First-principles data

1. Ga5AlN3As3 (space group Pm): PBEsol formation enthalpy -0.21 eV per atom
2. CuPt-ordered GaInSb2: PET-OMat-S (machine-learned potential) formation enthalpy -0.11 eV per atom
3. 3R-NbS2 (space group R3m): MACE-MPA-0 (machine-learned potential) (remark: doubtful: it includes the strain energy of another functional's geometry) formation enthalpy -1.02 eV per atom [experimental value: NbS2 (phase not stated): formation enthalpy = -356 kJ/mol (298.15 K)]
4. SnZrS4 (space group P2/m), sheet, 1 layer: PET-OMat-S+D3(BJ) (machine-learned potential) formation enthalpy -0.96 eV per atom
5. gadolinium orthogallate (GdGaO3) (space group C2/m): r2SCAN+D3(BJ) (remark: doubtful: it includes the strain energy of another functional's geometry) formation enthalpy -2.91 eV per atom
6. TiLaSi2 (space group Pmc21): PET-MAD-S 1.6 (machine-learned potential) formation enthalpy -0.54 eV per atom
7. Al2ScYO6 (space group R32): r2SCAN formation enthalpy -3.54 eV per atom
8. Zr3Hf2S10 (space group C2/m), sheet, 1 layer: r2SCAN (remark: doubtful: it includes the strain energy of another functional's geometry) formation enthalpy -1.81 eV per atom
9. In4TeSeS2 (space group Pm), sheet, 1 layer: r2SCAN+D3(BJ) formation enthalpy -0.58 eV per atom
10. TiHf3C2N2 (space group P4mm): r2SCAN formation enthalpy -1.53 eV per atom
11. ilmenite-type cobalt metatitanate: PBEsol formation enthalpy -2.14 eV per atom [experimental value: formation enthalpy = -1208 kJ/mol (298 K, Kubaschewski's thermochemical tables)]
12. HgAg5 (space group P3m1): PBE+D3 formation enthalpy 0.01 eV per atom
13. ScTaMnCo (space group P4mm): PBEsol formation enthalpy -0.23 eV per atom
14. TaVTe8 (space group P422): PBE formation enthalpy -0.22 eV per atom
15. Al2PCl (space group Pmn21): SevenNet-0+D3(BJ) (machine-learned potential) formation enthalpy -0.57 eV per atom
16. GaVO3 (space group R32): LDA (remark: doubtful: it includes the strain energy of another functional's geometry) formation enthalpy -2.40 eV per atom
17. Ga2InP3 (space group Cm): LDA (remark: doubtful: it includes the strain energy of another functional's geometry) formation enthalpy -0.32 eV per atom
18. ZnHgCdS3 (space group Imm2): PET-OMAD-S+D3(BJ) (machine-learned potential) formation enthalpy -0.58 eV per atom
19. β-platinous iodide: PBE (remark: doubtful: it includes the strain energy of another functional's geometry) formation enthalpy -0.24 eV per atom [experimental value: PtI2 (phase not stated): formation enthalpy = -17 kJ/mol, or -0.0587 eV/atom (298.15 K)]
20. Ag3In2BiO6 (space group C2/m): MACE-MPA-0+D3(BJ) (machine-learned potential) formation enthalpy -1.10 eV per atom
21. Si8CGe7 (space group Amm2): r2SCAN formation enthalpy 0.11 eV per atom
22. NaCd3 (space group Fm-3m): MACE-MPA-0 (machine-learned potential) formation enthalpy -0.09 eV per atom
23. romarchite (tin(II) oxide), sheet, 1 layer: LDA (remark: doubtful: it includes the strain energy of another functional's geometry) formation enthalpy -1.49 eV per atom
24. TeSe (space group P4/mmm): PW91 (remark: doubtful: it includes the strain energy of another functional's geometry) formation enthalpy 0.12 eV per atom